Formula; Symmetry; System; lab value; Method; Remark; Result
vacancy-ordered double perovskite rubidium hexabromopalladate; -; -; -; DFT (PBEsol); without LO-TO splitting; highest phonon wavenumber at q = 0 (without LO–TO splitting) 260 cm-1
SnBeS₂; P4̄m2; -; -; PET-OMat-S (machine-learned potential); doubtful: the cell is unstable against strain in DFT; "elastic stiffness coefficient c11 71.36 GPa; elastic stiffness coefficient c12 17.26 GPa; elastic stiffness coefficient c13 43.66 GPa; elastic stiffness coefficient c33 123.8 GPa; elastic stiffness coefficient c44 -57.33 GPa"
TiRu3; I4/mmm; -; -; PET-OMAD-S (machine-learned potential); -; formation enthalpy -0.18 eV/atom
Zr3TiC4; Pm-3m; -; -; PET-OMAD-S (machine-learned potential); -; K0 216 GPa
Ruddlesden-Popper strontium orthotitanate; I4/mmm; -; band gap 3.46 eV (K2MgF4-type layered perovskite, powder, diffuse reflectance spectroscopy); hybrid DFT (HSE06); -; calculated energy band gap 3.49 eV
gamma-copper iodide; F4̄3m; -; volume 29.08 Å³/atom (diffraction); DFT (PBEsol); -; V/N 26.2 Å³/atom
D022 vanadium trialuminide; -; +4.5% uniaxial deformation along [110], cell otherwise fixed; -; DFT (r2SCAN); -; calculated energy band gap 0.00 eV
gamma titanium aluminide; -; external pressure of 10 GPa; -; EAM (force field); -; wavenumber of the lowest-lying optical phonon at the Brillouin zone centre (negative if imaginary) 213.7 cm-1
hexagonal close-packed lanthanum; -; -; La (Fm-3m): volume 37.30 Å³/atom (diffraction); DFT (PBEsol); -; V/N 34.4 Å³/atom
copper(I) oxide (Cu₂O); Pn3̄m; (001) biaxial strain, ε∥ = +1%, ε⊥ = 0; unstrained Cu2O (Pn-3m): electron mass 0.96 m_e; RPBE; -; effective mass of electrons 0.94 m₀
lonsdaleite silicon; -; -3% (101̄0) biaxial strain; unstrained Si (Fd-3m): volume 20.02 Å³/atom (300 K, diffraction); PET-OMat-S (machine-learned potential); -; V/N 19.5 Å³/atom
V₂Ta Laves phase; Fd3̄m; external pressure of 4 GPa; -; DFT (PBEsol); -; "electronic DOS in a window of about ±0.2 eV centered on the Fermi energy 1.273 states/eV per atom; orientationally averaged unscreened plasma frequency 3.542 eV; bulk resistivity × MFP, directional mean 8.597 10⁻¹⁶ Ω m²"
beta-cristobalite silicon dioxide; I4̄2d; external pressure of 8 GPa; SiO2 (P3121) at ambient pressure: volume 12.56 Å³/atom (diffraction); non-SCC DFTB (tight binding); doubtful: it relaxed to a cell whose proportions differ from the given one's by over 8%; V/N 10.4 Å³/atom
calcium metasilicate (CaSiO₃); R3̄c; in the unit cell of CaCO₃; -; DFT (r2SCAN); -; calculated energy band gap 4.37 eV
CdMgSSe; R3m; -; -; DFT (PBEsol); -; formation enthalpy -0.93 eV/atom
ordered In₀.₅Al₀.₅P₀.₅As₀.₅; P3m1; +1.2% (0001) biaxial strain; -; GFN1-xTB (tight binding); -; "strain energy 2.593 meV atom⁻¹; average in-plane normal stress (+ tensile, − compressive) 1.487 GPa"
lanthanum triiodide (LaI₃); P6₃/m; -; -; DFT (PBE); -; V/N 41.4 Å³/atom
Al₅WNbTi; P4/mmm; -; -; revPBE+SOC; -; electronic DOS in a window of about ±0.2 eV centered on the Fermi energy 0.497 states/eV per atom
Ga3BP4; P-43m; -; -; PET-OMat-S (machine-learned potential); -; K0 90 GPa
D022 titanium trialuminide; -; -1% uniaxial deformation along [110]; -; EAM (force field); doubtful: it relaxed to a cell whose proportions differ from the given one's by over 8%; V/N 16.6 Å³/atom
TiMoN₂; P6̄m2; -; -; MACE-MPA-0 (machine-learned potential); -; formation enthalpy -0.97 eV/atom
ordered CaTe₀.₂₅S₀.₇₅; Pm3̄m; -; -; revPBE; -; hole effective mass mh* harmonically averaged over directions 0.412 m₀
half-Heusler titanium cobalt antimonide; -; external pressure of 4 GPa; -; B3LYP; -; calculated energy band gap 2.04 eV
zinc-blende boron phosphide; -; external pressure of 5 GPa; BP (zincblende, F-43m) at ambient pressure: band gap 2.1 eV (300 K); HSE06@PBE; -; calculated energy band gap 1.93 eV
TiSi₃C₄; P4̄m2; +1% (001) biaxial strain; -; DFT (r2SCAN); -; V/N 11.2 Å³/atom
LiAu5; F-43m; -; -; PET-OMat-S (machine-learned potential); -; wavenumber of the lowest-lying optical phonon at the Brillouin zone centre (negative if imaginary) -25.84 cm-1
GaAuO₂; R3̄m; -; -; DFT (PBEsol); -; wavenumber of the lowest-lying optical phonon at the Brillouin zone centre (negative if imaginary) 98.94 cm-1
CaAl2Si2-type Mg₂BaAs₂; -; -; -; DFT (LDA); -; calculated energy band gap 0.99 eV
ordered LiBr₀.₅Cl₀.₅; P4/mmm; -; -; DFT (PBE); -; V/N 19.1 Å³/atom
La₃Ca; Pm3̄m; -; -; r2SCAN+D4; -; V/N 38.0 Å³/atom
ordered Mg₀.₅Zn₀.₅Se; Cm; -; -; PET-OMAD-S (machine-learned potential); -; "aggregate shear-wave velocity VS 2.084 km/s; elastic-constant Debye temperature TD 241.0 K"
HfZrC2; P4/mmm; -; -; MACE-MPA-0 (machine-learned potential); without LO-TO splitting; highest phonon wavenumber at q = 0 (without LO–TO splitting) 575 cm-1